DFT results

Calculations on TiRuS3 [P6322] with r²SCAN+rVV10 yield a net moment of 0.0 μB per atom.

Calculations on Al4GeC2 [Cmcm] with DFT (r2SCAN) yield a net moment of 0.0 μB per atom.

Calculations on Cu4Mn3FeIn8O20 [Pmm2] (element: Mn) with PBEsol+U+V yield a mean U by linear response of 7.21 eV, a mean V to the ligands by linear response of 1.28 eV and a d share of the valence-band top by PBEsol+U+V of 75 %.

Calculations on Ti4Fe3Pd4Sn4 [P-43m] (double counting: fixed, bands: r2scan, kelvin: 600) with r²SCAN+DMFT at 600 K with a fixed double counting yield a magnetic ions' share of the states at the poorer edge of the gap by DMFT, taken as 0 if there is no gap or a wide band sets it of 0.00 %.

With DFT (r2SCAN), we obtain for In2WO3 [R-3] a net moment of 0.0 μB per atom.

Calculations on ZrNb2O5 [P-1] with r²SCAN+rVV10 yield a volume of 13 Å³ per atom.

Calculations on ZnInGeN3 [P21] with DFT (r2SCAN) yield a density of 6.44 g/cm³, an energy above competing phases of 34 meV/atom and a cohesive energy of 3.91 eV/atom.

Calculations on LiTlRhMo2O3(PO4)3 [P21/m] with r²SCAN+U yield a net moment of 0.0 μB per atom.

With r²SCAN+DMFT at 600 K with a fixed double counting, paramagnetic, we obtain for Mn2TiSn [Fm-3m] (double counting: fixed, bands: r2scan, kelvin: 600) a paramagnet's gap by DMFT of 0.0 eV, a lasting local moment by DMFT of 1.60 μB and an instantaneous local moment by DMFT of 2.52 μB.

Calculations on WTc3C2 [P-6m2] with DFT (r2SCAN) yield a shear modulus of 219.8 GPa and a Young's modulus of 547 GPa.

With spin-polarised G0W0@HSE06, we obtain for Cu3InO6 [Cmmm] a margin from the conduction edge up to the lowest empty d level by G0W0 from HSE06 of 0.00 eV.

With DFT (r2SCAN), we obtain for Al2TaO5 [P1] a volume of 10 Å³ per atom.

Calculations on FeB [Cmcm] with DFT (PBEsol) yield a density of 7.16 g/cm³, an energy above competing phases of -59 meV/atom and a states at Fermi level of 0.78 per eV per atom. In the lab, FeB (orthorhombic, Pnma) shows a density of 6.7 g/cm³.

Calculations on Hf2GeO2 [P-1] with DFT (r2SCAN) yield an energy of formation of -2.5 eV per atom.

With r²SCAN+rVV10, we obtain for LuY5Cu6Ge6 [R3] (without spin polarization) a shear modulus of 54.1 GPa and a Young's modulus of 136 GPa.

Calculations on Nb3NiSi2 [P42/mmc] with DFT (r2SCAN) yield a net moment of 0.0 μB per atom.

Calculations on CdIn2PbAs4 [I-42m] with r²SCAN+rVV10 yield a volume of 29 Å³ per atom.

Calculations on NaOH [Pbcm] with DFT (r2SCAN) yield a bulk modulus of 44 GPa.

Calculations on Nd(CO3)2 [C2/c] with DFT (r2SCAN) yield a density of 4.09 g/cm³, an energy above competing phases of 112 meV/atom and a states at Fermi level of 0.28 per eV per atom.

With DFT (r2SCAN), we obtain for Sc3NbFe6Al2 [P3m1] a shear modulus of 76 GPa and a Young's modulus of 187 GPa.

With DFT (r2SCAN), we obtain for Ba3MgTe4 [P21/m] a volume of 40 Å³ per atom.

Calculations on Mg2WSe5 [P1] with r²SCAN+rVV10 yield a volume of 23 Å³ per atom.

With r²SCAN+rVV10, we obtain for Mg3Be4P4S [R-3m] a net moment of 0.0 μB per atom.

With DFT (r2SCAN), we obtain for AlB3C3 [P21/c] an energy of formation of -0.1 eV per atom.

With r²SCAN+rVV10, we obtain for NaCl-type YAs a net moment of 0.0 μB per atom.

Calculations on Mn13Si3 [P4mm] with DFT (r2SCAN) (remark: the magnetic order is undecided) yield a net moment of 0.0 μB per atom.

Calculations on NaNiMoO5F [P-1] (without spin polarization) with r²SCAN+U yield an energy of formation of -1.5 eV per atom.

Calculations on In2SbTe2 [R-3m] with r²SCAN+rVV10 yield a density of 5.68 g/cm³, an energy above competing phases of 20 meV/atom and a cohesive energy of 2.95 eV/atom.

Calculations on BaMg2Sb2 [P-3m1] with r²SCAN+rVV10 yield a volume of 32 Å³ per atom. In the lab, BaMg2Sb2 (P-3m1) shows a volume of 31.92 Å³/atom (diffraction).

Calculations on RuVO4 [Cc] with r²SCAN+U yield a density of 5.82 g/cm³ and a states at Fermi level of 0.125 per eV per atom.

Calculations on CaTa3O6 [Immm] with r²SCANh yield a volume of 12 Å³ per atom.

Calculations on LaBiPdS5 [Pmmn] with r²SCAN+rVV10 yield a net moment of 0.0 μB per atom.